First-principles data

- cesium silver gadolinium bromide Cs₂AgGdBr₆ (No. 225): r2SCAN+rVV10 magnetization 0.23 T
- scandium cobalt tin boride Sc₂Co₅SnB₂ (No. 127): r2SCAN magnetization 0.058 T, spin polarization at the Fermi level 40 %
- PdPt8 (I4/mmm): r2SCAN magnetization 0.25 T, spin polarization at the Fermi level -27 %
- manganese cobalt aluminum silicide MnCoAlSi (No. 47): r2SCAN magnetization 0.20 T, spin polarization at the Fermi level -66 %
- Ca₃Cu₆P₈O₃₂ (No. 1): r2SCAN magnetization 0.027 T, spin polarization at the Fermi level -20 %
- Na3La2CeS6 (C2/m): r2SCAN+rVV10 magnetization 0.039 T
- KNi4(PO4)3 (Pnnm): r2SCAN+U magnetization 0.20 T
- spinel MnCr2S4 (Fd-3m): r2SCAN magnetization 0.54 T [experimental value: saturation moment per atom = 0.1857 μB (powder, 4.2 K, magnetisation)]